Computed values

Crystal, Space group, Theory, Volume [Å³/atom], expt.
CaCdGe, P-62m, r²SCAN, 23.0, -
strontium pernitride, "I4/mmm, No. 139", r²SCAN, 15.2, -
Pd8Pt11Zn5, "P4/mmm, No. 123", r²SCAN, 14.7, -
Ba2ReO5(CN), "Pm, No. 6", r2SCAN+rVV10, 17.3, -
Ac2ZnO4, "Cmce, No. 64", r²SCAN, 15.0, -
tetragonal LiYO2, I41/amd, r2SCAN+rVV10, 12.6, LiYO2 (P21/c): volume 12.87 Å³/atom (diffraction)
CaThAu2Sb2, "P-6m2, No. 187", r²SCAN, 26.9, -
AgS, "P32, No. 145", r²SCAN, 21.4, -